Calculations on TiSnPtSe6 in P312 (at 6 GPa) with PBEsol+DMFT yield a calculated electronic band gap of 0.0 eV.
Calculations on MoGeSi in Fdd2 with vdW-DF-C09 yield a density of electronic states g(E) within roughly 0.2 eV on either side of the Fermi level of 0.280 states/eV per atom.
Calculations on LiO in P42/mnm (at 6 GPa) with DFT-PBEsol (remark: without LO-TO splitting) yield an ω_max(Γ) of 888 cm-1. Experimentally, LiO (P63/mmc) at ambient pressure has a highest zone-centre phonon of 790 cm⁻¹ (powder, Raman).
Calculations on fluorite-type CoSi2 in Fm-3m with SOGGA yield a calculated electronic band gap of 0.0 eV.
With PET-OMAD-S (machine-learned potential), we obtain for BaLi2AlS4 in I222 an incompressibility of 42 GPa.
With MEAM (force field), we obtain for fluorite-type PtAl2 in Fm-3m (-3.6% uniaxial strain along [001]) an atomic volume of 18 Å³/atom. Experiment gives unstrained PtAl2 (Fm-3m) a volume of 17.20 Å³/atom (diffraction).
With MACE-MPA-0 (machine-learned potential), we obtain for YAgOSe in R-3m a lowest optical phonon frequency at Γ (imaginary shown as negative) of 67.63 cm-1.
Calculations on Ca2Zn2SiAs in P-6m2 with DFT-r2SCAN yield a density of electronic states g(E) within roughly 0.2 eV on either side of the Fermi level of 0.480 states/eV per atom, an arithmetic mean of the Voigt and Reuss shear moduli of 35.35 GPa, an aggregate Young's modulus Y (VRH) of 87.80 GPa, an elastic tensor component C11 of 138.5 GPa, an elastic tensor component C12 of 45.63 GPa and an elastic tensor component C13 of 27.04 GPa.
With N12, we obtain for ScInS2 in P63/mmc (-4.5% biaxial strain in the (0001) plane) an E_strained − E_unstrained of 33.77 meV/atom and an average in-plane stress (tensile positive) of -5.857 GPa.
Calculations on Y3Hg2Ga in P4/mmm (on the lattice of Y3Au2Ga) with DFT-HSE06 yield a lowest optical phonon frequency at Γ (imaginary shown as negative) of 58.29 cm-1.
With r²SCAN-L, we obtain for NbNi3 in Pm-3n a density of electronic states g(E) within roughly 0.2 eV on either side of the Fermi level of 0.938 states/eV per atom.
Calculations on NaFeO3 in R-3 with LDA+U yield a largest on-site spin moment of 2.712 Bohr magnetons.
With SevenNet-l3i5 (machine-learned potential), we obtain for Sc2ZnIn in P4/mmm (+6.75% shear strain between [100] and [001]) an E_strained − E_unstrained of 8.245 meV/atom and a shear stress σ_s of 1.957 GPa.
With DFT-PBEsol, we obtain for C40 CrSi2 (-2.4% uniaxial strain along [0001]) a lowest optical phonon frequency at Γ (imaginary shown as negative) of 204.8 cm-1, an average lattice thermal conductivity at 300 K of 25.76 W/mK, a lattice contribution to the thermal conductivity normal to the c axis at 300 K of 20.89 W/mK, a c-axis component of the lattice thermal conductivity tensor at 300 K of 35.48 W/mK and a directionally averaged lattice thermal conductivity at 300 K without isotope scattering of 27.07 W/mK. In the lab, unstrained CrSi2 (P6222) shows a thermal conductivity of 6.28 W/(m K), a thermal conductivity of 10.5 W/(m K) (single crystal, in the basal plane, 300 K, less the electrons' part) and a thermal conductivity of 14.5 W/(m K) (single crystal, along c, 300 K, less the electrons' part).
With optPBE-vdW, we obtain for AlGeO3 in P-31m (at 5 GPa) a calculated electronic band gap of 3.5 eV.
Calculations on SnPb3C2Ge2 in Pmm2 with optB88-vdW yield a density of electronic states g(E) within roughly 0.2 eV on either side of the Fermi level of 0.281 states/eV per atom.
Calculations on Fr2NbOF5 in I4mm (-4.5% uniaxial strain along [100]) with DFT-r2SCAN yield a lowest optical phonon frequency at Γ (imaginary shown as negative) of 38.57 cm-1, a mean electronic dielectric constant ε_∞ of 2.250 and a long-wavelength refractive index n_∞ averaged over polarisation directions of 1.500.
With DFT-PBEsol, we obtain for pyrochlore Lu2Ti2O7 in Fd-3m (+0.5% biaxial strain in the (001) plane) a lowest optical phonon frequency at Γ (imaginary shown as negative) of -42.75 cm-1, a mean electronic dielectric constant ε_∞ of 6.094, a long-wavelength refractive index n_∞ averaged over polarisation directions of 2.469 and a birefringence n_∥ − n_⊥ relative to the optic axis of -0.007.
Calculations on BaCdBiF in P4/nmm with DFT-r2SCAN yield an effective mass of electrons of 0.18 m_0.
Calculations on TaMo3 in P2/m with optB88-vdW yield an atomic volume of 16 Å³/atom.
With PET-MAD-S 1.6 (machine-learned potential), we obtain for FrK2F3 in P-3m1 an incompressibility of 30 GPa.
Calculations on Zn4S2SeTe in R3m with DFT-HSE06 (remark: doubtful: it includes the strain energy of another functional's geometry) yield a formation energy of -0.5 eV atom⁻¹.
Calculations on Cu2SiO3 in Cmc21 with DFT-PBEsol yield a density ρ of 4.327 g/cm3, a ⟨d_NN⟩ of 1.707 Å, a lattice constant b of 6.337 Å, a unit-cell parameter c of 5.239 Å and an average distance from the O site to its 4 nearest neighbors of 2.043 Å.
With DFT-r2SCAN, we obtain for Co2Fe7 in P-31m (remark: doubtful: the cells may be in different spin or electronic states, so their differences needn't come from the stated change) a lowest optical phonon frequency at Γ (imaginary shown as negative) of 150.9 cm-1.